| compound | symmetry | case | expt. | functional | remark | net magnetization [μB per atom] |
|---|---|---|---|---|---|---|
| Eu3Mg2Cu2P4 | P-3m1 | - | - | HSE06 | - | 1.91 |
| cubic NiGaP | F-43m, No. 216 | in the NiAlP lattice | - | PBEsol | - | 0.00 |
| hexagonal Co3N | P6322, No. 182 | uniaxial strain ∥ [0001]: -0.75% | - | PBEsol | - | 0.62 |
| trigonal VSn2S5Se | P3m1, No. 156 | in the ZrSn2S5Se lattice | - | rVV10 | - | 0.11 |
| tetragonal Mn2CoGa | P4mm, No. 99 | in the Mn2CoAl lattice | unstrained Mn2CoGa (F-43m): saturation moment per atom 0.505 μB (polycrystal, SQUID magnetometry at 5 K in 5 T) | PBEsol | doubtful | 0.55 |
| monoclinic Mn10PbSi | C2/m, No. 12 | - | - | r2SCAN | - | 3.06 |
| rhombohedral LaBiFeAlO6 | R3, No. 146 | - | - | r2SCAN | not the ground state | 0.50 |
| tetragonal Sc2MnFeAu8 | I4/mmm, No. 139 | - | - | PBEsol+SOC | - | 0.60 |